{"formula": "ErCl3", "sg": "C2/m", "xc": "revPBE+D3", "length of lattice vector a [Å]": 6.748, "b lattice parameter [Å]": 11.651, "unit cell dimension c [Å]": 6.306, "angle between the a and c axes [degrees]": 110.91}
{"formula": "HfAu3", "sg": "Pmmn", "xc": "r2SCAN0", "cell volume per atom [Å3/atom]": 17.8}
{"formula": "NaBH4", "sg": "P4_2/nmc", "xc": "AM05", "length of lattice vector a [Å]": 4.349, "unit cell dimension c [Å]": 5.897, "experiment": "a = 4.332, c = 5.869 Å (10 K, neutron powder diffraction)"}
{"formula": "KVO3", "sg": "Pbcm", "xc": "r2SCAN+D3", "calculated energy band gap [eV]": 3.43, "experiment": "band gap 3.1 eV (powder, 295 K, diffuse reflectance)"}
{"formula": "Ce3Ga3Ge2O10S3", "sg": "P-62c", "xc": "HSE06 hybrid DFT", "local spin moment on Ce [Bohr magnetons]": 0.94}
{"formula": "fluorite CdF2", "case": "on the r2SCAN structure", "xc": "r2SCAN with independent particles and G0W0's gap", "high-frequency dielectric constant": 2.40, "experiment": "electronic permittivity 2.4"}
{"formula": "β-K2CrO4", "xc": "HSEsol", "remark": "without LO-TO splitting", "maximum zone-center phonon frequency (no LO-TO splitting) [cm-1]": 1013}
{"formula": "Heusler Mn2VAl", "sg": "Fm-3m", "xc": "rev-vdW-DF2", "magnetic moment [μ_B/atom]": 0.50, "experiment": "saturation moment per atom 0.455 μB (L2_1)"}
{"formula": "B2 GdRh", "xc": "GGA-PBEsol", "magnetic moment [μ_B/atom]": 3.51, "experiment": "GdRh (phase not stated): saturation moment per atom 3.3 μB (4.2 K)"}
{"formula": "SrGa2S4", "sg": "Fddd", "xc": "GGA-PBEsol", "cell volume per atom [Å3/atom]": 22.9}
{"formula": "cadmoindite (CdIn2S4)", "xc": "HSE06 hybrid DFT", "E_form [eV/atom]": -0.73}
{"formula": "OsTe2", "sg": "Pa-3", "case": "on the r2SCAN structure", "xc": "PBEsol-1/2", "calculated energy band gap [eV]": 0.68}
{"formula": "chalcopyrite ZnGeP2", "sg": "I-42d", "xc": "r2SCAN+D3", "cell volume per atom [Å3/atom]": 19.6, "experiment": "volume 20.05 Å³/atom (diffraction)"}
{"formula": "Hg3AsS4Br", "sg": "P6_3mc", "case": "on the r2SCAN structure", "xc": "HSE06 hybrid DFT", "calculated energy band gap [eV]": 2.38, "experiment": "band gap 2.43 eV (optical absorption)"}
{"formula": "ReO3-type ScF3", "case": "on the r2SCAN+rVV10 structure", "xc": "r2SCAN meta-GGA", "high-frequency dielectric constant": 2.12}
{"formula": "Bi2Ga4O9", "sg": "Pbam", "xc": "HSE06+D3", "C33 [GPa]": 229, "C44 [GPa]": 71.4, "C66 [GPa]": 80.3}
{"formula": "cubic UO2", "xc": "HSEsol", "calculated minimum vertical gap between the valence and conduction bands [eV]": 2.28, "experiment": "band gap 1.87 eV (approximate value)"}
{"formula": "aragonite CaCO3", "sg": "Pnma", "xc": "PBE+D3", "high-frequency dielectric constant": 2.90, "experiment": "CaCO3 (calcite, R-3c): electronic permittivity 2.182 (along c, extrapolated from visible refractive index, refractive index dispersion)"}
{"formula": "Sr2Co2O5", "sg": "Ima2", "xc": "r2SCAN meta-GGA", "remark": "in its own antiferromagnetic order", "magnetic moment [μ_B/atom]": 0.00}
{"formula": "YbB6", "sg": "Pm-3m", "xc": "optB88-vdW", "longitudinal sound velocity [km s⁻¹]": 6.86, "transverse sound velocity [km s⁻¹]": 3.82, "T_Debye [K]": 538, "experiment": "Debye temperature 265 K (298 K, from elastic constants, derived from measured elastic constants)"}
{"formula": "InF3", "sg": "R-3c", "xc": "r2SCAN+D4", "length of lattice vector a [Å]": 5.210, "unit cell dimension c [Å]": 14.665, "experiment": "a = 5.419, c = 14.43 Å (VF3 type)"}
{"formula": "double perovskite Ba2MgWO6", "sg": "Fm-3m", "xc": "HSE06, corrected for spin-orbit coupling", "calculated energy band gap [eV]": 4.40}
{"formula": "Ni", "sg": "Fm-3m", "xc": "PBEsol, Reuss's bound at 300 K, on the crystal relaxed again in that", "bulk modulus B [GPa]": 218, "experiment": "bulk modulus 186 GPa (isothermal)"}
{"formula": "CeB6", "sg": "Pm-3m", "xc": "rev-vdW-DF2", "length of lattice vector a [Å]": 4.107, "experiment": "a = 4.138 Å (165 K, diffraction)"}
{"formula": "A15 V3Ir", "xc": "BLYP", "cell volume per atom [Å3/atom]": 14.2, "experiment": "volume 13.70 Å³/atom (diffraction)"}
{"formula": "rock-salt MnO", "xc": "SCAN", "remark": "in its own antiferromagnetic order", "magnetic moment [μ_B/atom]": 0.00}
{"formula": "Zr2InC MAX phase", "sg": "P6_3/mmc", "xc": "r2SCAN meta-GGA", "polycrystalline shear modulus G [GPa]": 88.7, "C12 [GPa]": 66.1, "C13 [GPa]": 62.1, "C44 [GPa]": 78.3}
{"formula": "CdSb", "sg": "Pbca", "xc": "SCAN", "polycrystalline shear modulus G [GPa]": 20.7, "E_iso [GPa]": 54.1, "Poisson's ratio of a randomly oriented polycrystal": 0.307, "C11 [GPa]": 67.7, "C12 [GPa]": 35.9, "C13 [GPa]": 29.8}
{"formula": "chalcopyrite-type ZnSiP2", "xc": "r2SCAN meta-GGA", "polycrystalline shear modulus G [GPa]": 59.9, "E_iso [GPa]": 148, "Poisson's ratio of a randomly oriented polycrystal": 0.236, "C11 [GPa]": 149, "C12 [GPa]": 62.2, "C13 [GPa]": 67.9}
{"formula": "Tm2S3", "sg": "Ia-3", "xc": "rVV10", "E_form [eV/atom]": -2.15}
{"formula": "Ga2Sn2S5", "sg": "Pna2_1", "xc": "GGA-PBEsol", "length of lattice vector a [Å]": 12.344, "b lattice parameter [Å]": 6.203, "unit cell dimension c [Å]": 10.758, "experiment": "a = 12.41, b = 6.22, c = 10.88 Å (diffraction, on the paper's own axes)"}
{"formula": "hexagonal ReB2", "sg": "P6_3/mmc", "xc": "HSE06 hybrid DFT", "C33 [GPa]": 1118, "C44 [GPa]": 292, "C66 [GPa]": 263, "experiment": "C33 1023 GPa (hexagonal ReB2 type, 295 K, resonant ultrasound spectroscopy), C44 269 GPa (hexagonal ReB2 type, 295 K, resonant ultrasound spectroscopy), C66 241 GPa (hexagonal ReB2 type, 295 K, resonant ultrasound spectroscopy)"}